When the (0001) surface of TaFe4Al2 (space group R-3m) is calculated with r2SCAN, the specific surface energy is 2.5 J/m^2.
When Sr4Sc2O6Te (space group I4/mmm) is calculated with r²SCAN+rVV10, the magnetic moment is 0.0 μ_B/atom.
We ran r2SCAN on the (0001) facet of As$_2$Co$_5$Ga$_2$ (space group R$\bar{3}$m) (slab: large) and found that its ΔE$_{ads}$(COOH) at the r²SCAN level is -0.03 eV, its ΔE$_{ads}$(HCOO) at the r²SCAN level is -0.02 eV and its r2SCAN adsorption energy difference (COOH minus HCOO) is 0 eV.
When the (0001) facet of C$_2$TiZr$_2$ (space group P$\bar{3}$m1) is calculated with r²SCAN+rVV10, the specific surface energy is 1.8 J/m^2.
When the (10$\bar{1}$1) facet of Hf$_9$N$_{24}$Ta$_7$ (space group R3) is calculated with r2SCAN, the specific surface energy is 1.7 J/m^2.
We ran r2SCAN on the (0001) facet of bismuth monotelluride (BiTe) (space group R$\bar{3}$m) and found that its workfunction is 5.3 eV.
When NdTaO4 (C2/c) is measured, the volume is 13.12 Å³/atom (diffraction). We ran r2SCAN on NdTaO4 (space group P21) and found that its V/N is 13 Å3/atom.
When Si$_3$Y$_5$ (space group I4/mcm) is calculated with r2SCAN, the magnetic moment is 0.1 μ_B/atom.